Calculated properties

CdZn3S2Te2 (Cmm2, No. 35), -2% biaxial strain in the (010) plane by HSE06@PBE → calculated VBM–CBM gap 1.41 eV
NaN3 (C2/m), at 6 GPa by GLLB-SC → calculated VBM–CBM gap 6.68 eV
Li5AgCl6 (C2/m, No. 12) by r2SCAN meta-GGA → calculated VBM–CBM gap 4.44 eV
SrMgOS (R3m, No. 160) by DFT-LDA → calculated VBM–CBM gap 2.07 eV
ordered SnS1.5Se0.5 (Ima2, No. 46), -0.5% biaxial strain in the (001) plane by HSE06@PBE → calculated VBM–CBM gap 1.48 eV
MgIr2O4 (Fd-3m) by GGA-PBEsol → calculated VBM–CBM gap 1.03 eV
PtS2 (P-3m1, No. 164), +3% uniaxial strain along [1-100], other dimensions held by GFN1-xTB (tight binding) → calculated VBM–CBM gap 0.00 eV [lab value: unstrained PtS2 (P-3m1): band gap 0.95 eV (layer-type structure)]
ZnScGaO4 (R3m, No. 160) by BLYP → calculated VBM–CBM gap 2.61 eV
CuAlC2O6 (R-3, No. 148), -1.5% biaxial strain in the (0001) plane by HSE03 → calculated VBM–CBM gap 3.10 eV
GeBiSbTe4 (R3m), +1% biaxial strain in the (0001) plane by HSE06 hybrid DFT (remark: doubtful: the step to a band edge, which was taken from another method's bands, may not hold here) → calculated VBM–CBM gap 0.23 eV [lab value: unstrained GeBiSbTe4 (trigonal, R-3m): band gap 0.2 eV]
WHfO4 (Cmmm), on the lattice of WTiO4 by RPBE → calculated VBM–CBM gap 0.00 eV
ordered Sn0.25Si0.75O2 (Cmmm, No. 65), +2% biaxial strain in the (001) plane by HSE06@PBE → calculated VBM–CBM gap 4.82 eV
cuprite-type Ag2O by DFT-LDA (remark: doubtful: the gap is so narrow that the bands may be crossed or inverted) → calculated VBM–CBM gap 0.12 eV [lab value: band gap 1.2 eV (approximate value)]
defect chalcopyrite HgGa2Se4 by HSE06@PBE → calculated VBM–CBM gap 1.65 eV [lab value: band gap 1.95 eV (defect chalcopyrite, 298 K)]
In3GaAs3Sb (Amm2, No. 38) by HSE06 hybrid DFT (remark: doubtful: the step to a band edge, which was taken from another method's bands, may not hold here) → calculated VBM–CBM gap 0.00 eV
ordered Zr0.5Ti0.5O2 (Cmmm, No. 65), -0.5% biaxial strain in the (001) plane by vdW-DF-C09 → calculated VBM–CBM gap 2.11 eV [lab value: unstrained Zr0.5Ti0.5O2 (alloy, Pbcn): band gap 3.65 eV (diffuse reflectance at room temperature)]
InB3N2As2 (Pmm2, No. 25) by DFT-LDA → calculated VBM–CBM gap 0.00 eV
HfZr2TiN4 (Pmm2, No. 25) by PW91 → calculated VBM–CBM gap 0.00 eV
As4O3S3 (C2, No. 5) by r2SCAN+D3(BJ)-ATM → calculated VBM–CBM gap 2.44 eV
HfMo3N4 (P2/m) by RPBE → calculated VBM–CBM gap 0.00 eV
ZrS2 (I41/amd, No. 141) by GGA-PBEsol (remark: doubtful: the gap is so narrow that the bands may be crossed or inverted) → calculated VBM–CBM gap 0.14 eV [lab value: ZrS2 (phase not stated): band gap 1.68 eV (single crystal, 298 K, indirect, E perpendicular to c, optical transmission)]
Sr2BN2Br (R-3m, No. 166), -3% biaxial strain in the (0001) plane by r2SCANh → calculated VBM–CBM gap 3.83 eV
Al3As2Sb (P3m1, No. 156), on the lattice of Ga3As2Sb by HSE06 hybrid DFT → calculated VBM–CBM gap 1.24 eV
SrO (P63/mmc) by GW (G₀W₀@PBE) → calculated VBM–CBM gap 4.53 eV [lab value: SrO (Fm-3m): band gap 5.8 eV]
anatase-type SnO2 by DFT-LDA → calculated VBM–CBM gap 1.63 eV [lab value: SnO2 (rutile, P42/mnm): band gap 3.8 eV (powder, UV-vis-NIR diffuse reflectance)]
MnHg2S3 (I-4m2, No. 119), +1% biaxial strain in the (100) plane by GGA-PBEsol → calculated VBM–CBM gap 0.00 eV
Ta3Al5 (Pmmm, No. 47) by GGA-PBE → calculated VBM–CBM gap 0.00 eV
InGaAlAs3 (P3m1) by revPBE+D3(BJ) → calculated VBM–CBM gap 0.30 eV
Pb2ZrSnO6 (R3m, No. 160), at 7.5 GPa by rev-vdW-DF2 → calculated VBM–CBM gap 2.99 eV
InGaSeTe (R3m, No. 160), +2.4% biaxial strain in the (0001) plane by PBE+D3(BJ) (remark: doubtful: the gap is so narrow that the bands may be crossed or inverted) → calculated VBM–CBM gap 0.14 eV
AgBiSeTe (R3m, No. 160), -1.2% biaxial strain in the (11-20) plane by HSE06@PBE → calculated VBM–CBM gap 1.17 eV
Cs2CdPbBr6 (Fm-3m) by HSE06 hybrid DFT → calculated VBM–CBM gap 2.63 eV